When Rb₃Nb₂AsSe₁₁ (Cc) is calculated with r2SCANh, the computed smallest direct band-gap energy Eg,dir is 2.10 eV.
We ran r2SCANh on orthorhombic barium disilicate and found that its computed smallest direct band-gap energy Eg,dir is 6.55 eV.
When TlAsS2 (P21/c) is calculated with revPBE+D3, the computed smallest direct band-gap energy Eg,dir is 1.59 eV. When TlAsS2 (P21/c) is measured, the band gap is 2.25 eV (lorandite, single crystal, polarized optical spectroscopy).
When Zn3In2S6 (P3m1) is calculated with DFT (r2SCAN), the computed smallest direct band-gap energy Eg,dir is 0.25 eV. In the lab, it shows a band gap of 2.8 eV (optical absorption).
When brannerite-type magnesium metavanadate is calculated with rVV10, the computed smallest direct band-gap energy Eg,dir is 2.52 eV.
We ran revPBE on antifluorite lithia and found that its computed smallest direct band-gap energy Eg,dir is 5.03 eV.
We ran BEEF-vdW on anti-ReO3 cuprous nitride and found that its computed smallest direct band-gap energy Eg,dir is 1.01 eV. Measurements on Cu3N (cubic anti-ReO3, Pm-3m) find a smallest direct gap of 1.68 eV (film, 300 K, FTIR transmission and reflection).
We ran PBE0 on RbCuZrS3 (Cmcm) (on the r2SCAN structure) and found that its computed smallest direct band-gap energy Eg,dir is 2.19 eV. Experiment gives it a band gap of 1.44 eV (diffuse reflectance).
When orpiment (diarsenic trisulfide) is calculated with r2SCAN+rVV10, the computed smallest direct band-gap energy Eg,dir is 2.35 eV. When As2S3 (phase not stated) is measured, the smallest direct gap is 2.8 eV (single crystal, absorption).
We ran mTASK on monoclinic germanium phosphide (C2/m) (based on the r²SCAN-rVV10 crystal structure) and found that its computed smallest direct band-gap energy Eg,dir is 1.52 eV. As measured, it has a band gap of 0.9 eV.
We ran QSGW on RbPb₂Br₅ (I4/mcm) (based on the r²SCAN-rVV10 crystal structure) and found that its computed smallest direct band-gap energy Eg,dir is 5.80 eV. In experiments on it, the optical gap is 3.47 eV (polarized optical absorption edge).
We ran r2SCAN0 on B1 strontium telluride and found that its computed smallest direct band-gap energy Eg,dir is 4.22 eV. Experimentally, it has a smallest direct gap of 3.6 eV (optical spectroscopy).